| Crystal | Symmetry | System | Functional | Remark | Result | measured |
|---|---|---|---|---|---|---|
| Cd2GeSiSb4 | I-4 | - | PET-MAD-S 1.6 (machine-learned potential) | - | bulk elastic modulus 48 GPa | - |
| rhombohedral CdSnAsSb | R3m, No. 160 | ε_[0001] = +3%, uniaxial | PBEsol+D3(BJ) | - | DOS near E$_F$ (about ±0.2 eV) 0.094 states/eV per atom; strain-induced change in total energy 5.344 meV atom⁻¹; uniaxial stress (tension positive) 1.977 GPa | - |
| NbVO5 | Pmn21 | - | rVV10 | - | formation enthalpy -2.62 eV/atom | - |
| rhombohedral LiGeP | R3m, No. 160 | - | DFT-PBEsol | doubtful: the gap is so narrow that the bands may be inverted | harmonic mean of the directional hole effective masses 0.436 m_0 | - |
| LaScCS | R3m | - | DFT-PBEsol | - | bulk elastic modulus 104 GPa | - |
| 2H-cadmium(II) iodide | P$\bar{3}$m1, No. 164 | - | hybrid DFT (HSE06) | - | calculated E$_g$ (direct) 3.603 eV | CdI2 (P63mc): smallest direct gap = 3.8 eV (at an unstated temperature, by optical reflectivity, on a single crystal) |
| tetragonal CdCuOS | P4/nmm, No. 129 | - | MACE-MPA-0 (machine-learned potential) | - | V/N 17.0 Å3/atom | - |
| CdAg2VS4 | I-4 | - | DFT (r2SCAN) | - | theoretical density 4.621 g cm⁻³; average nearest-neighbor distance 2.345 angstrom; cell length a 5.765 angstrom; unit-cell edge length c 10.97 angstrom; mean V-site bond distance (CN = 4) 2.227 angstrom | - |